First-principles data

- AuRbSeS (space group No. 26): r²SCAN+rVV10 (remark: doubtful: it includes the strain energy of another functional's geometry) energy of mixing from RbAuS2 and RbAuSe2 in the P4/mbm structure 3.519 meV/atom
- AlInAsBi (space group Pmm2): PBEsol bulk modulus 49 GPa
- Sc2Se3 (scandium selenide) (space group No. 71): PET-OMat-S (machine-learned potential) formation energy -1.7 eV per atom
- CoPtNi (space group Imm2): HSE06 density of states within about 0.2 eV of the Fermi level 0.348 states/eV per atom, spin polarisation near the Fermi level -32.32 %, largest spin moment on one atom 2.359 μB
- Se (space group No. 12), pressurized to 2 GPa: HSE06+D3(BJ) (remark: doubtful: the gap is so narrow that the bands may be crossed or inverted) calculated band gap 0.1 eV; vs measured: Se (hexagonal selenium, P3121) at ambient pressure: band gap 1.8 eV (quoted experimental value)
- Y2ZnGa3 (space group P3m1): optB88-vdW density of states within about 0.2 eV of the Fermi level 0.517 states/eV per atom
- ZrS2 (space group R-3m): r²SCAN+D3(BJ) calculated smallest direct gap 1.803 eV
- NaAgSe (space group P63/mmc): HSE06 density 5.100 g/cm³, mean distance to the nearest neighbour 2.816 Å, lattice constant a 4.503 Å, lattice constant c 7.780 Å, mean distance from the Na site to its 12 nearest neighbours 3.247 Å
- Ni2GaAl intermetallic (space group No. 123): r2SCAN density 7.518 g/cm³, mean distance to the nearest neighbour 2.485 Å, lattice constant a 2.891 Å, mean distance from the Ni site to its 8 nearest neighbours 2.486 Å
- ZnCdSSe (space group No. 156), -0.8% (0001) biaxial strain: r2SCAN lowest optical phonon at the zone centre (negative if imaginary) 25.56 cm⁻¹
- BaCdAl2Si (space group Imm2): SCAN+rVV10 density of states within about 0.2 eV of the Fermi level 0.231 states/eV per atom
- Mn (space group No. 166), under biaxial strain of +2% in the (0001) plane, other dimensions fixed: PBEsol (remark: without LO-TO splitting) highest zone-center phonon 280 cm⁻¹
- In5PBi2Sb2 (space group No. 12): PBEsol density 7.790 g/cm³, mean distance to the nearest neighbour 2.901 Å, lattice constant a 15.57 Å, lattice constant b 4.109 Å, lattice constant c 9.587 Å, β of the conventional cell 118.3 °
- La2CuSi (space group Pmmm): PBEsol density of states within about 0.2 eV of the Fermi level 0.791 states/eV per atom, shear modulus (Hill average) 25.09 GPa, Young's modulus (Hill average) 66.25 GPa, Drude plasma energy (mean over directions) 3.836 eV, resistivity times mean free path, ρλ (mean over directions) 16.43 10⁻¹⁶ Ω m², Poisson's ratio (Hill average) 0.320
- Zn2ZrO4 (zinc zirconium oxide) (space group No. 227): PBEsol static dielectric constant 14
- HfZrGe2 (hafnium zirconium germanide) (space group No. 166), using the HfTiGe2 cell parameters: TPSS density of states within about 0.2 eV of the Fermi level 0.226 states/eV per atom, mean Fermi velocity 4.893 10⁵ m/s
- cubic perovskite BaNbO3 (space group Pm-3m): r2SCAN (remark: without LO-TO splitting) highest zone-center phonon 524 cm⁻¹
- AlZrZn2 (space group P4/mmm): PET-MAD-S 1.6 (machine-learned potential) (remark: doubtful: it relaxed to a cell whose proportions differ from the given one's by over 8%) formation energy -0.2 eV per atom
- CsI3 (cesium iodide) (space group No. 166): PBEsol mean electronic relative permittivity 4.655, long-wavelength refractive index (mean over directions) 2.158
- GeSi3C3Sn (space group No. 8): HSE06 electron effective mass 0.22 electron masses
- MgLu2N (space group P63/mmc): TASK calculated band gap 0.0 eV
- YO2 (yttrium oxide) (space group No. 12), using the LaO2 cell parameters: HSE06 calculated smallest direct gap 5.389 eV
- YScAg2 (space group P4/mmm): HSEsol density of states within about 0.2 eV of the Fermi level 0.553 states/eV per atom, mean Fermi velocity 5.767 10⁵ m/s
- Re3S3SeTe2 (space group Cm): r²SCAN+D3(BJ) volume 21 Å³ per atom
- Cs5H4F (space group No. 166): r²SCAN+D3(BJ) hole mass (harmonic mean over directions) 1.176 m_e
- Hf2Ru intermetallic (space group No. 164): MS1 volume 18 Å³ per atom
- W3MoSi8 (tungsten molybdenum silicide) (space group No. 123): PBEsol volume 13 Å³ per atom
- Mo2O2BrCl7 (space group No. 1): HSE06+D3(BJ) formation energy -1.1 eV per atom
- Zn3Mg2Se4Te (space group No. 44), pressurized to 8 GPa: PBEsol volume 22 Å³ per atom
- AgBrCl (space group P21/m): r²SCAN+D3(BJ) lowest optical phonon at the zone centre (negative if imaginary) 29.69 cm⁻¹
- Li4Rb2KCsTe4 (space group No. 107), under biaxial strain of +1.5% in the (001) plane, other dimensions fixed: PET-OMat-S (machine-learned potential) energy relative to the unstrained cell 1.887 meV/atom, mean in-plane stress, positive in tension 0.593 GPa
- La2CoRhSi6 (lanthanum cobalt rhodium silicide) (space group No. 38): PBEsol formation energy -0.8 eV per atom